r2SCAN meta-GGA run on monoclinic Zn5MgS3Te3 (Pm) finished: computed widest gap near the Fermi level = 1.277 eV, computed gap between filled and empty levels = 1.277 eV
DFT (PBE) run on cubic HfBaS3 (Pm-3m), neutral Hf-on-Ba antisite (Hf(Ba)), simulation box of 40 atoms finished: computed widest gap near the Fermi level = 0.779 eV, computed gap between filled and empty levels = 0.000 eV
HSE06@PBE run on monoclinic Al4AsSb2P (Pm), neutral As-on-P antisite (As(P)), simulation box of 32 atoms finished: computed widest gap near the Fermi level = 1.143 eV, computed gap between filled and empty levels = 1.143 eV
HSE06 hybrid DFT run on monoclinic MoW3S5Se3 (Cm), neutral vacancy on the S sublattice (V(S)) (site 5 of 5), simulation box of 24 atoms finished: computed widest gap near the Fermi level = 0.772 eV, computed gap between filled and empty levels = 0.772 eV
PBE0 run on monoclinic SnGe3Se2Te2 (Pm), neutral O interstitial (O(i)), simulation box of 32 atoms (remark: doubtful: the step to a band edge, which was taken from another method's bands, may not hold here) finished: computed widest gap near the Fermi level = 1.602 eV, computed gap between filled and empty levels = 1.602 eV
revTPSS run on monoclinic PbPSe3 (P2_1/c), substitutional I impurity at the Se site (I(Se)) (site 1 of 3), 1 out of 24 finished: computed widest gap near the Fermi level = 0.872 eV, computed gap between filled and empty levels = 0.220 eV; vs lab value: undoped PbPSe3 (P21/c): band gap = 1.88 eV
PBE0@PBE run on orthorhombic GeSi5 (Imm2), neutral Si-on-Ge antisite (Si(Ge)), simulation box of 30 atoms (remark: doubtful: the step to a band edge, which was taken from another method's bands, may not hold here) finished: computed widest gap near the Fermi level = 1.804 eV, computed gap between filled and empty levels = 1.804 eV
DFT (PBEsol) run on rhombohedral GaLaO3 (R-3c), neutral vacancy on the La sublattice (V(La)), simulation box of 30 atoms finished: computed widest gap near the Fermi level = 3.282 eV, computed gap between filled and empty levels = 0.000 eV; vs lab value: undoped GaLaO3 (orthorhombic perovskite, Pnma): band gap = 4.4 eV
PBE0@PBE run on tetragonal Al2CdS4 (I-4) finished: computed widest gap near the Fermi level = 4.867 eV, computed gap between filled and empty levels = 4.867 eV; vs lab value: band gap = 3.94 eV (single crystal, 85 K, transmittance and reflectance)
PBE0 run on pyrite-type PtAs2 finished: computed widest gap near the Fermi level = 1.429 eV, computed gap between filled and empty levels = 1.429 eV; vs lab value: band gap = 0.5 eV (polycrystal, thermal gap, approximate, sintered sample, resistivity vs temperature)
HSE06@PBE run on monoclinic LiBO2, neutral vacancy on the O sublattice (V(O)) (3-fold site), simulation box of 32 atoms finished: computed widest gap near the Fermi level = 5.275 eV, computed gap between filled and empty levels = 5.275 eV; vs lab value: undoped LiBO2 (P21/c): optical gap = 7.56 eV (vacuum-UV transmission cutoff)
PBE0@PBE run on Al4P3As (R3m) finished: computed widest gap near the Fermi level = 2.683 eV, computed gap between filled and empty levels = 2.683 eV
PBEsol+D3 run on trigonal Cd2SSe (P3m1) finished: computed widest gap near the Fermi level = 0.623 eV, computed gap between filled and empty levels = 0.623 eV
HSE06@PBE run on monoclinic In8TeSSe6 (Cm), neutral Te interstitial (Te(i)), simulation box of 32 atoms finished: computed widest gap near the Fermi level = 0.682 eV, computed gap between filled and empty levels = 0.682 eV
HSE06 hybrid DFT run on monoclinic NbTaK2O6 (Pm), substitutional P impurity at the O site (P(O)) (site 5 of 6), doped with 16.7% phosphorus finished: computed widest gap near the Fermi level = 0.639 eV, computed gap between filled and empty levels = 0.000 eV; vs lab value: undoped KTa0.5Nb0.5O3 (alloy): band gap = 3.6 eV
HSE06@PBE run on rhombohedral SnCaRb2Cl6 (R3) finished: computed widest gap near the Fermi level = 4.573 eV, computed gap between filled and empty levels = 4.573 eV
HSE06 hybrid DFT run on cubic diamond (C) finished: computed widest gap near the Fermi level = 5.308 eV, computed gap between filled and empty levels = 5.308 eV; vs lab value: band gap = 5.33 eV (diamond, 298 K)
PBE0 run on trigonal Mg3STe2 (P3m1) finished: computed widest gap near the Fermi level = 3.210 eV, computed gap between filled and empty levels = 3.210 eV
PBE0 run on K4ZnAs2 (R-3m), Al substituting for Zn, 1 in 4 finished: computed widest gap near the Fermi level = 0.753 eV, computed gap between filled and empty levels = 0.181 eV, net spin moment of the cell = 1 μB, largest spin moment on one atom = 0.022 μB
DFT (PBE) run on ferroelectric NbLiO3 (R3c) finished: computed widest gap near the Fermi level = 3.424 eV, computed gap between filled and empty levels = 3.424 eV; vs lab value: band gap = 4.2 eV (trigonal, single crystal)
HSE06 hybrid DFT run on trigonal Hf2N2S (P-3m1), substitutional Ti impurity at the Hf site (Ti(Hf)), 1 out of 12 finished: computed widest gap near the Fermi level = 1.547 eV, computed gap between filled and empty levels = 1.547 eV
r2SCANh run on triclinic Al3P2As (P1), substitutional Se impurity at the As site (Se(As)) (site 1 of 2), 1 out of 4 finished: computed widest gap near the Fermi level = 1.898 eV, computed gap between filled and empty levels = 0.000 eV
DFT (PBEsol) run on orthorhombic SnSrS3 (Pnma), substitutional In impurity at the Sn site (In(Sn)), doped with 25% indium (remark: doubtful) finished: computed widest gap near the Fermi level = 0.356 eV
mBJ run on rhombohedral Sn4S5Se3 (R3m) finished: computed widest gap near the Fermi level = 1.357 eV, computed gap between filled and empty levels = 1.357 eV; vs lab value: SnS1.25Se0.75 (alloy, P-3m1): optical gap = 1.71 eV (300 K, piezoreflectance)